At the r²SCAN level, Nb$_5$Ta$_4$ [P-3m1] shows a cell volume per atom of 18.0 Å³/atom. At the PBEsol level, Sr2CaGa2As4 [C2/m] (-1.2% biaxial strain in the (001) plane) shows a cell volume per atom of 24.2 Å³/atom. At the r2SCAN+D3(BJ) level, Hf$_2$Se$_7$TeZr$_2$ [Cm] shows a cell volume per atom of 26.2 Å³/atom. According to PBEsol, As$_2$Ba$_2$CaCd$_2$MgN$_2$ [Cm] has a cell volume per atom of 21.4 Å³/atom. According to PBEsol, As$_4$GaIn$_2$Sb [I-42m] has a cell volume per atom of 27.9 Å³/atom. According to PBEsol, HfO$_{10}$V$_2$W [P4] (under 10 GPa) has a cell volume per atom of 11.4 Å³/atom. At the r²SCAN level, O$_8$Pt$_3$ [R-3] shows a cell volume per atom of 10.7 Å³/atom. According to PBEsol, GaNiW [Cmmm] has a cell volume per atom of 13.4 Å³/atom. According to MACE-MPA-0+D3(BJ) (machine-learned potential), InScTe$_3$ [Cmc2$_1$] (-1.5% strain applied along the [100] axis) has a cell volume per atom of 31.9 Å³/atom. According to PBEsol, CoRhTaZn [F-43m] ((110)-plane biaxial strain: +2.4%) has a cell volume per atom of 13.8 Å³/atom. At the r2SCAN+D3(BJ) level, MoNbS4 [Amm2] shows a cell volume per atom of 18.7 Å³/atom. According to PET-OMAD-S (machine-learned potential), NaCN (sodium cyanide) [Cc] (under 0.5 GPa) has a cell volume per atom of 15.8 Å³/atom. At the BLYP level, KBaP [F-43m] shows a cell volume per atom of 39.6 Å³/atom. At the PBEsol level, Al$_2$Ge$_4$La$_2$Sr [P-1] (C2/m configuration) shows a cell volume per atom of 23.1 Å³/atom. According to PBEsol, Mn2C [Pnnm] (spins parallel) has a cell volume per atom of 9.3 Å³/atom. At the rev-vdW-DF2 level, AsSe [P21/c] (at 2 GPa) shows a cell volume per atom of 23.8 Å³/atom. Experimentally, AsSe (P21/c) at ambient pressure has a volume of 26.63 Å³/atom (diffraction).